r2SCAN predicts that ordered Rb1.25Li0.75O [P-43m, cubic] has a volume of 20.8 Å³ per atom.
MACE-MPA-0 (machine-learned potential) gives Li7O2I3 [I4/mmm, tetragonal] a volume of 18.9 Å³ per atom.
PBEsol gives La2RuGe [Amm2] a volume of 24.2 Å³ per atom.
Experiment gives SiC (R3m) at ambient pressure a volume of 10.33 Å³/atom (diffraction). r2SCAN predicts that silicon carbide [Imm2, orthorhombic] (at 4 GPa) has a volume of 11.1 Å³ per atom.
In experiments on GaN (P63mc), the volume is 11.52 Å³/atom (diffraction). r2SCAN predicts that gallium nitride [Cmc2_1, orthorhombic] has a volume of 11.4 Å³ per atom.
WC predicts that Pd2Cl5F3 [Cm, monoclinic] has a volume of 18.5 Å³ per atom.
In experiments on TiNi3 (P63/mmc), the volume is 11.67 Å³/atom (diffraction). SevenNet-0 (machine-learned potential) gives L12 TiNi3 [Pm-3m, cubic] a volume of 11.7 Å³ per atom.
r2SCAN+SOC gives HfBe2 intermetallic [P6/mmm, hexagonal] a volume of 13.0 Å³ per atom.
LDA gives Sc2CS [P6_3/mmc, hexagonal] a volume of 14.5 Å³ per atom.
PBEsol predicts that gallium indium sulfide (Ga3In2S2) [R-3m, rhombohedral] has a volume of 20.0 Å³ per atom.
r2SCAN predicts that InAl2As3 [Imm2] (at 1 GPa) has a volume of 24.2 Å³ per atom.
vdW-DF3-opt2 gives RbBrF2 [P6_3/mmc, hexagonal] a volume of 26.7 Å³ per atom.
LDA gives IGZO [R3m, rhombohedral] ((10-10)-plane biaxial strain: +1%) a volume of 11.5 Å³ per atom.
HSE06+D3 gives NOClF4 [I4cm] (at 3 GPa) a volume of 12.9 Å³ per atom.
SCAN+rVV10 predicts that SrGe2P2 [C2/m, monoclinic] has a volume of 21.8 Å³ per atom.
PBEsol gives LaCu2Hg2 [Fmmm] a volume of 20.3 Å³ per atom.
As measured, unstrained TaN (P-6m2) has a volume of 10.78 Å³/atom (diffraction). r2SCAN+SOC predicts that WC-type tantalum nitride ((10-10)-plane biaxial strain: +1.5%) has a volume of 11.0 Å³ per atom.
HSE06 gives TiNbAl4 intermetallic [Amm2, orthorhombic] a volume of 15.8 Å³ per atom.
SCAN+rVV10 predicts that strontium mercury oxide (Sr2HgO3) [R-3m, rhombohedral] has a volume of 18.8 Å³ per atom.
r2SCAN+D3(BJ) gives Zn2SeCl2 [C2/m, monoclinic] a volume of 20.2 Å³ per atom.
HSE06 predicts that GaAl4N2As3 [I-4m2, tetragonal] has a volume of 16.8 Å³ per atom.
Experiment gives H4NBr (P4/nmm) a volume of 11.70 Å³/atom (diffraction). rVV10 gives γ-H4NBr a volume of 11.1 Å³ per atom.
MACE-MPA-0 (machine-learned potential) predicts that Ti5Ir4Al intermetallic [P4/mmm, tetragonal] has a volume of 15.2 Å³ per atom.
As measured, SrTiO3 (I4/mcm) has a volume of 11.84 Å³/atom (diffraction). PBEsol predicts that antiferrodistortive strontium titanate has a volume of 11.8 Å³ per atom.
PBEsol gives InGa2PSb2 [P3m1] (at 2 GPa) a volume of 26.6 Å³ per atom.
r2SCAN predicts that silver gold telluride (AgAuTe2) [P3m1, trigonal] has a volume of 30.2 Å³ per atom.
In the lab, unstrained SiO2 (C2/c) shows a volume of 12.67 Å³/atom (298 K, diffraction). r2SCAN+rVV10 predicts that moganite (silica) ((100)-plane biaxial strain: -1.5%) has a volume of 11.8 Å³ per atom.
CHGNet 0.3.0 (machine-learned potential) gives strontium nickel silicide (SrNiSi) [P4/nmm, tetragonal] ((001)-plane biaxial strain: +1%) (remark: doubtful: it relaxed to a cell whose proportions differ from the given one's by over 8%) a volume of 23.3 Å³ per atom.
Measurements on ZrSi2 (Cmcm) find a volume of 16.71 Å³/atom (diffraction). PET-OMat-S (machine-learned potential) predicts that zirconium disilicide [Cmcm, orthorhombic] has a volume of 16.8 Å³ per atom.
HSE06 gives Ce4Mn4SiGe3 [I4mm, tetragonal] a volume of 18.8 Å³ per atom.
PBEsol gives lead zinc tin sulfide (Pb2ZnSn2S5) [R-3m, rhombohedral] a volume of 22.8 Å³ per atom.
r2SCAN gives HgZn4SeTe4 [Cm, monoclinic] a volume of 28.5 Å³ per atom.